First-principles data

Calculations on rhombohedral GeMnO3 (R3c) with DFT (LDA) yield a largest spin moment on one atom of 4.686 μB. In the lab, GeMnO3 (orthopyroxene (enstatite type), Pbca) shows an ordered moment of 4.04 μB (for Mn, 4.2 K, second Mn sublattice, neutron diffraction).
With DFT-PBEsol, we obtain for orthorhombic O3RuSr (Cmcm) a density of states within about 0.4 eV of the Fermi level of 0.615 states/eV per atom.
Calculations on tetragonal AlAs2Ga2P (I-4m2) with HSE06@PBE yield a calculated smallest direct gap of 2.151 eV.
With DFT-PBEsol, we obtain for C substituting for N (next to 1 Ge and 2 Si) in GeSi5N8 (I-4) (1 in 16) a net spin moment of the cell of 0.999 μB and a largest spin moment on one atom of 0.348 μB.
Calculations on Cd2Zn3S3Se2 (R3m) with DFT (LDA) (remark: doubtful: it includes the strain energy of another functional's geometry) yield a formation energy of -0.7 eV per atom.
Calculations on substitutional silicon on the nitrogen site (next to 2 In and 4 Sc) in orthorhombic In2N5Sc2Y (Immm) (4% Si) with DFT-PBE yield a calculated widest gap near the Fermi level of 0.276 eV and a calculated gap between filled and empty levels of 0.106 eV.
Calculations on Ge2Si (P-1) with PBE+rVV10L yield a calculated widest gap near the Fermi level of 0.356 eV and a calculated gap between filled and empty levels of 0.356 eV.
With DFT (LDA), we obtain for a two-dimensional structure of tetradymite (Bi2STe2) (R-3m) (1 layer) an ionization energy of 5.5 eV.
Calculations on Ti2CrN3 (Immm) with DFT-r2SCAN yield a magnetic moment of 0.3 μB per atom.
Calculations on N substituting for O (4-fold site) in Sr2HfTiO6 (I4/m) (1 in 24) with DFT-PBE yield a substitution energy of 5.3 eV.
With DFT-r2SCAN, we obtain for a neutral S vacancy (next to 3 Ta) in WTaS4 (P-6m2) (24-atom cell) a density of states within about 0.4 eV of the Fermi level of 0.218 states/eV per atom.
With PET-OMat-S (machine-learned potential), we obtain for monoclinic Br3Ca2P3Si2 (Cm) a highest zone-centre vibration of the computed cell of 499.8 cm⁻¹.
Calculations on H-BLaO3 (P2_1/m) with DFT-PBE yield a volume of 13 Å³ per atom. In the lab, it shows a volume of 12.86 Å³/atom (diffraction).
With DFT-PBEsol, we obtain for the (001) facet of rock-salt PbSe (12.2 Å film) an electron affinity of 3.6 eV. In the lab, PbSe (Fm-3m) shows an electron affinity of 4.2 eV.
With DFT (LDA), we obtain for substitutional arsenic on the tin site (next to 2 Ge and 2 Si) in orthorhombic ordered Sn0.1875Si0.1875Ge0.625 (Imm2) (1 in 6) a calculated gap between filled and empty levels of 0.000 eV.
With DFT-PBE, we obtain for substitutional bismuth on the silicon site (site 2 of 4) in monoclinic Si4TaTi (P2_1/m) (12.5% Bi) a density of states within about 0.4 eV of the Fermi level of 0.481 states/eV per atom.